Calculated properties

tetragonal Fe2CoNi (P4/mmm), -1% equibiaxial strain in (001)
functional: PET-OMat-S (machine-learned potential)
cell volume per atom: 11.4 Å^3/atom

orthorhombic CoNiGe2 (Pmc2_1), -0.75% equibiaxial strain in (100)
functional: PET-OMat-S (machine-learned potential)
cell volume per atom: 13.4 Å^3/atom

rhombohedral MgGeSb2 (R-3m)
functional: DFT (r2SCAN)
cell volume per atom: 24.9 Å^3/atom

orthorhombic ordered Mg0.5Cd0.5S0.25Se0.25Te0.5 (Pmm2), +1% equibiaxial strain in (001)
functional: DFT-PBE
cell volume per atom: 30.6 Å^3/atom

trigonal Ga3Al3PAs5 (P3m1)
functional: DFT (r2SCAN)
cell volume per atom: 22.5 Å^3/atom

Na4Mn4PAs3 (P4mm)
functional: DFT-PBEsol
cell volume per atom: 18.6 Å^3/atom

antifluorite Li2Te
functional: PBE+D3
cell volume per atom: 21.9 Å^3/atom
experimental value: volume = 22.93 Å³/atom (diffraction)

SnSiO4 (P21/c)
functional: DFT-PBEsol
cell volume per atom: 9.8 Å^3/atom

trigonal Ti10CuSn6 (P-31m)
functional: DFT-PBEsol
cell volume per atom: 18.0 Å^3/atom

LiCuIn2Se4 (I-4), -1.2% biaxial strain in the (001) plane
functional: DFT-PBE
cell volume per atom: 25.9 Å^3/atom

trigonal CuIn2 (P-3m1)
functional: RPBE
cell volume per atom: 22.2 Å^3/atom

trigonal SnNCl (P3m1)
functional: PET-OMAD-S+D3(BJ) (machine-learned potential)
cell volume per atom: 17.2 Å^3/atom

B2 RuTi
functional: PET-OMat-S (machine-learned potential)
cell volume per atom: 14.6 Å^3/atom
experimental value: volume = 14.42 Å³/atom (diffraction)

wurtzite GaAs (P63mc), +1.2% uniaxial strain along [0001]
functional: GFN1-xTB (tight binding)
cell volume per atom: 24.3 Å^3/atom
experimental value: unstrained GaAs (F-43m): volume = 22.59 Å³/atom (diffraction)

rhombohedral TiTa2Nb2N5 (R3m), under 4 GPa
functional: DFT-PBE
cell volume per atom: 10.4 Å^3/atom

rhombohedral Hf2Zr2C3N (R-3m), -1% equibiaxial strain in (0001)
functional: DFT (r2SCAN)
cell volume per atom: 12.4 Å^3/atom